| formula | symmetry | system | theory | volume [Å³ per atom] | expt. |
|---|---|---|---|---|---|
| Cd2Os2O7 | Fd-3m, no. 227 | uniaxial strain ∥ [111]: -3% | r2SCAN | 12 | - |
| Pt2AgCu5 | Cmmm, no. 65 | -1.5% biaxial strain parallel to (010) | PBEsol | 13 | - |
| NaCl-type SnS | - | - | rev-vdW-DF2 | 26 | volume 24.39 Å³/atom (diffraction) |
| LiAgO | I4/mmm, no. 139 | - | PBE | 14 | - |
| CsCl-type RbI | Pm-3m, no. 221 | - | PBEsol | 41 | RbI (Fm-3m): volume 49.47 Å³/atom (diffraction) |
| sc As | - | - | PET-OMat-S (machine-learned potential) | 20 | As (R-3m): volume 21.53 Å³/atom (diffraction) |
| Cd4ZnHgTe6 | Pm | +0.75% uniaxial strain along [010] | r2SCAN | 34 | - |
| Hf6CO | P312, no. 149 | - | MACE-MPA-0 (machine-learned potential) | 18 | - |